Ca₃Mn₂O₇ [Cmcm, #63], -2.4% uniaxial deformation along [001] by DFT-PBE -> volume 11.2 Å³/atom; vs measured: unstrained Ca3Mn2O7 (Cmcm): volume = 11.21 Å³/atom (diffraction)
ZrNbMoN3 [P21/m], +1% uniaxial strain along [001] by DFT-PBEsol -> longest distance from N to its first shell of neighbours 2.249 Å, mean transverse strain -0.246 %
IrAl₅Cu [P6̄m2, #187], +4.5% biaxial strain parallel to (0001), zero out-of-plane strain by DFT-PBE -> mean distance to the nearest neighbour 2.685 Å, shortest distance from Al to its first shell of neighbours 2.594 Å, longest distance from Al to its first shell of neighbours 3.007 Å
IrMoO₅ [Amm2, #38], +4.5% biaxial strain parallel to (001) by MACE-MPA-0 (machine-learned potential) -> volume 14.6 Å³/atom
Rh [Fm-3m], at 3 GPa by DFT-PBEsol -> density of states within about 0.2 eV of the Fermi level 1.241 states/eV per atom, mean Fermi velocity 6.327 10⁵ m/s, melting point 2365 K; vs measured: Rh (fcc, Fm-3m) at ambient pressure: melting point = 2239 K
RuCoSi₄ [R3̄m, #166] by PET-OMat-S (machine-learned potential) -> shear modulus (Hill average) 44.64 GPa, Young's modulus (Hill average) 122.5 GPa, elastic constant C11 202.6 GPa, elastic constant C12 118.3 GPa, elastic constant C13 143.8 GPa, elastic constant C33 221.3 GPa
Ru₄Ge₃Si [R3, #146] by optB88-vdW (remark: doubtful: it includes the strain energy of another functional's geometry) -> energy of formation -0.27 eV/atom
anti-Ruddlesden–Popper Ba₄As₂O by PET-OMat-S+D3(BJ) (machine-learned potential) -> volume 33.0 Å³/atom
K2BiNbO6 [P4/mmm] by DFT-PBEsol -> energy of formation -1.89 eV/atom
WVS₄ [P6̄m2, #187] by PBE+D3(BJ) -> net moment 0.13 μB/atom
CrMnAs2 [Pmc21] by MACE-MPA-0 (machine-learned potential) -> volume 15.0 Å³/atom
dimanganese antimonide [P4/nmm, #129], ferromagnetic by DFT-PBEsol -> net moment 1.73 μB/atom; vs measured: Mn2Sb (P4/nmm): saturation moment per atom = 0.633 μB
cubic perovskite lanthanum aluminum oxide, +0.8% uniaxial deformation along [111] by DFT-PBE -> volume 11.2 Å³/atom; vs measured: unstrained LaAlO3 (Pm-3m): volume = 11.11 Å³/atom (diffraction)
Pb3Si4C3Ge4 [R3m], on the lattice of Sn3Si4C3Ge4 by DFT-PBEsol -> calculated band gap 0.00 eV
SiGe [P6₃/mmc, #194] by DFT-PBEsol -> density 4.742 g/cm³, mean distance to the nearest neighbour 2.605 Å, lattice constant a 3.760 Å, lattice constant c 5.762 Å, shortest distance from Si to another atom 2.605 Å
Hf₂ZrSiO₈ [I4̄m2, #119] by DFT-PBE -> volume 12.3 Å³/atom
Zn2SSe [P3m1], at 3 GPa by DFT-r2SCAN -> mean electronic relative permittivity 5.878
CsCl-type lithium auride by SevenNet-l3i5 (machine-learned potential) -> energy of formation -0.54 eV/atom
CsKNiF₆ [F4̄3m, #216] by PET-OMAD-S+D3(BJ) (machine-learned potential) -> bulk modulus 21 GPa
Pb₂ZrSnO₆ [P4mm, #99] by MACE-MPA-0 (machine-learned potential) (remark: without LO-TO splitting) -> top optical phonon 695 cm-1
TiNb₂CN₂ [P3m1, #156], +1.2% uniaxial deformation along [112̄0] by DFT-r2SCAN -> mean transverse strain -0.378 %
Zn₂TiGeO₆ [R3, #146] by DFT-PBE -> lowest optical phonon at the zone centre (negative if imaginary) 99.48 cm⁻¹
magnesite (magnesium carbonate) [R3̄c, #167], +3% biaxial strain parallel to (0001) by GLLB-SC -> calculated band gap 8.56 eV
Hf2CSi [R-3m], +2% biaxial strain in the (0001) plane by SevenNet-0 (machine-learned potential) -> volume 16.1 Å³/atom
Sr₂ZrTiO₆ [Fm3̄m, #225], -3% strain along the [001] axis, no transverse cell relaxation by rigid-ion Morse (force field) -> energy relative to the unstrained cell 12.20 meV/atom, uniaxial stress, positive in tension -10.55 GPa
Al5InSb4As2 [Cm] by PET-OMat-S (machine-learned potential) -> shear modulus (Hill average) 28.97 GPa, Young's modulus (Hill average) 73.05 GPa, Poisson's ratio (Hill average) 0.261, Vickers hardness (empirical estimate) 4.374 GPa, longitudinal speed of sound in a polycrystal 4.584 km/s, transverse speed of sound in a polycrystal 2.607 km/s
Zr₄CrN₅ [I4/m, #87] by LAK -> density of states within about 0.2 eV of the Fermi level 0.308 states/eV per atom, spin polarisation near the Fermi level 14.37 %, largest spin moment on one atom 3.029 μB
Rh₂CoNiAl₄ [P4/mmm, #123] by PET-OMat-S (machine-learned potential) -> elastic constant C44 115.0 GPa, Poisson's ratio (Hill average) 0.350
rutile vanadium dioxide, -1% uniaxial deformation along [001] by DFT-PBEsol -> density of states within about 0.2 eV of the Fermi level 0.514 states/eV per atom, spin polarisation near the Fermi level 74.62 %, largest spin moment on one atom 0.989 μB, energy relative to the unstrained cell 1.124 meV/atom, uniaxial stress, positive in tension -3.428 GPa
Zn₄S₂SeTe [P3m1, #156], +4.5% uniaxial deformation along [0001] by DFT-PBEsol -> energy relative to the unstrained cell 14.16 meV/atom, uniaxial stress, positive in tension 4.665 GPa
nickel, Fmmm symmetry prior to relaxation by DFT-PBE -> bulk modulus 196 GPa; vs measured: bulk modulus = 188 GPa (fcc, 0 K)
YScIn₂N₄ [Pmm2, #25] by DFT-PBE -> shear modulus (Hill average) 89.77 GPa, Young's modulus (Hill average) 227.8 GPa, Poisson's ratio (Hill average) 0.269, longitudinal speed of sound in a polycrystal 6.536 km/s, transverse speed of sound in a polycrystal 3.676 km/s